Simulation summary

LDA gives I_{Se} (next to 1 Bi and 2 Sb) in a sheet of BiSbSe₂Te (1/8 substitution) a calculated widest gap near the Fermi level of 0.796 eV and a calculated gap between filled and empty levels of 0.000 eV.
PBEsol predicts that rhombohedral Li₇BiO₆ [R3] has a calculated widest gap near the Fermi level of 2.987 eV and a calculated gap between filled and empty levels of 2.211 eV.
RPBE+D3 gives Br_{S} (next to 3 In) in trigonal InGaSSe [P3m1] (1/8 substitution) (remark: doubtful: the moment doesn't fit the electron count, so bands are partly filled on this k-mesh) a calculated widest gap near the Fermi level of 0.594 eV and a calculated gap between filled and empty levels of 0.000 eV.
LDA predicts that S_{As} (site 4 of 4) in rhombohedral Ga₃Al₂PAs₄ [R3m] (6.25% S-doped) has a calculated widest gap near the Fermi level of 0.541 eV and a calculated gap between filled and empty levels of 0.000 eV.
r2SCAN gives neutral V_{Cu} in tetragonal NaCuSe [P4/nmm] (supercell size: 24 atoms) a calculated widest gap near the Fermi level of 0.870 eV and a calculated gap between filled and empty levels of 0.000 eV.
PBE+D3(BJ) predicts that Sb_{Sn} (site 2 of 2) in rhombohedral MgZnSn₂O₆ [R3] (1/8 substitution) has a calculated widest gap near the Fermi level of 1.786 eV and a calculated gap between filled and empty levels of 0.000 eV.
PBEsol predicts that a neutral H interstitial in GeSi5N8 [Pm] (28-atom cell) has a calculated widest gap near the Fermi level of 2.849 eV and a calculated gap between filled and empty levels of 0.040 eV.
PBE0 gives monoclinic LuScSi₂O₇ [C2] a calculated widest gap near the Fermi level of 7.503 eV and a calculated gap between filled and empty levels of 7.503 eV.
vdW-DF-C09 gives Ag substituting for Cd in CdMg3O4 [Amm2] (1 in 4) a calculated widest gap near the Fermi level of 1.143 eV and a calculated gap between filled and empty levels of 0.056 eV.
LAK predicts that trigonal ScInAl₂O₆ [P-3m1] has a calculated widest gap near the Fermi level of 3.920 eV and a calculated gap between filled and empty levels of 3.920 eV.
HSE06 gives neutral Ge_{Si} in orthorhombic Ge₂Si [Imma] (supercell size: 30 atoms) a calculated widest gap near the Fermi level of 1.004 eV and a calculated gap between filled and empty levels of 1.004 eV.
PBE predicts that neutral V_{Zn} (site 1 of 2) in trigonal MgZn₅O₆ [P31m] (supercell size: 36 atoms) has a calculated widest gap near the Fermi level of 1.301 eV and a calculated gap between filled and empty levels of 0.000 eV.
r2SCAN gives Bi substituting for Se in Zn2SeTe [R3m] (1 in 7) a calculated widest gap near the Fermi level of 1.050 eV and a calculated gap between filled and empty levels of 0.000 eV. Measurements on undoped ZnSe0.5Te0.5 (alloy, F-43m) find a band gap of 2.12 eV.
r2SCAN predicts that a neutral Li interstitial in Sc2InN3 [P-3m1] (48-atom cell) has a calculated widest gap near the Fermi level of 1.096 eV and a calculated gap between filled and empty levels of 0.000 eV.
HSE06@PBE predicts that a neutral O vacancy (next to 1 Mg and 3 Zn) in MgZnO2 [Cm] (under -2% of biaxial strain in the (10-10) plane, 32-atom cell) has a calculated widest gap near the Fermi level of 3.147 eV and a calculated gap between filled and empty levels of 3.147 eV. When Mg0.5Zn0.5O (alloy) is measured, the band gap is 4.5 eV (film).
PBE predicts that a 2D sheet of PtSe₂ (platinum diselenide) has a calculated widest gap near the Fermi level of 1.473 eV and a calculated gap between filled and empty levels of 1.473 eV.
HSE06@PBE predicts that neutral V_{Te} (site 5 of 9) in a sheet of Bi₅SbTe₉ (supercell size: 30 atoms) has a calculated widest gap near the Fermi level of 1.009 eV and a calculated gap between filled and empty levels of 1.009 eV.
r²SCANh+D4 gives neutral V_{Ba} (site 1 of 2) in tetragonal Ba₃CaF₄Cl₄ [I4mm] (supercell size: 24 atoms) (remark: doubtful) a calculated widest gap near the Fermi level of 3.316 eV.
PBEsol predicts that orthorhombic Mg₂CoZnO₄ [Pmm2] (remark: doubtful) has a calculated widest gap near the Fermi level of 0.674 eV.
HSE06@PBE gives rutile-type silica a calculated widest gap near the Fermi level of 7.851 eV and a calculated gap between filled and empty levels of 7.851 eV. Experiment gives SiO2 (P42/mnm) an optical gap of 8.75 eV (single crystal, 290 K, optical absorption threshold).
r²SCAN0 predicts that neutral Ga_{In} in rhombohedral InGaS₃ [R32] (supercell size: 30 atoms) (remark: doubtful: the k-points may have missed a band edge, or a crossing of bands) has a calculated widest gap near the Fermi level of 2.456 eV and a calculated gap between filled and empty levels of 2.456 eV. In the lab, undoped InGaS3 (P61) shows a band gap of 2.73 eV (imaging spectroscopic ellipsometry).
r2SCAN predicts that neutral V_{O} (site 5 of 6) in orthorhombic Mg₅ZnO₆ [Amm2] (supercell size: 48 atoms) has a calculated widest gap near the Fermi level of 2.375 eV and a calculated gap between filled and empty levels of 2.375 eV.
GFN1-xTB (tight binding) predicts that trigonal W₃MoS₇Se [P3m1] (remark: doubtful: it relaxed to a cell whose proportions differ from the given one's by over 8%) has a calculated widest gap near the Fermi level of 1.054 eV and a calculated gap between filled and empty levels of 1.054 eV.
optB88-vdW gives Sb_{Cd} in trigonal CdZnS₂ [P3m1] (11.1% Sb-doped) (remark: doubtful: the moment doesn't fit the electron count, so bands are partly filled on this k-mesh) a calculated widest gap near the Fermi level of 1.337 eV and a calculated gap between filled and empty levels of 0.000 eV.
PBE gives neutral V_{O} in cubic Li₂O (lithium oxide) [Fm-3m] (supercell size: 48 atoms) a calculated widest gap near the Fermi level of 2.601 eV and a calculated gap between filled and empty levels of 2.341 eV. In the lab, undoped Li2O (Fm-3m) shows a band gap of 8.0 eV (single crystal).
r2SCAN predicts that neutral V_{Na} in rhombohedral NaYS₂ (sodium yttrium sulfide) [R-3m] (supercell size: 28 atoms) has a calculated widest gap near the Fermi level of 2.784 eV and a calculated gap between filled and empty levels of 0.000 eV. In experiments on NaYS2 (R-3m), the band gap is 4.01 eV (doped, band edge in photoluminescence excitation).
B3LYP predicts that a neutral Cu interstitial in HfZrSe4 [P-3m1] (24-atom cell) has a calculated widest gap near the Fermi level of 0.588 eV and a calculated gap between filled and empty levels of 0.000 eV.
LDA predicts that neutral Al_{In} in rhombohedral InGa₂AlO₆ [R3] (supercell size: 40 atoms) has a calculated widest gap near the Fermi level of 2.582 eV and a calculated gap between filled and empty levels of 2.582 eV.
PBE gives Rb3Mn2Cl7 [I4/mmm] a calculated widest gap near the Fermi level of 1.190 eV and a calculated gap between filled and empty levels of 1.190 eV.
PBE0@PBE predicts that SnGeO4 [Pmn21] has a calculated widest gap near the Fermi level of 3.511 eV and a calculated gap between filled and empty levels of 3.511 eV.
revTPSS gives a neutral Sb-on-As antisite in Al4AsSb3 [Cm] (32-atom cell) a calculated widest gap near the Fermi level of 1.029 eV and a calculated gap between filled and empty levels of 1.029 eV.
LDA predicts that neutral V_{Ca} in tetragonal CaSeO₄ (calcium selenate) [I4₁/a] (supercell size: 24 atoms) has a calculated widest gap near the Fermi level of 3.113 eV and a calculated gap between filled and empty levels of 0.000 eV.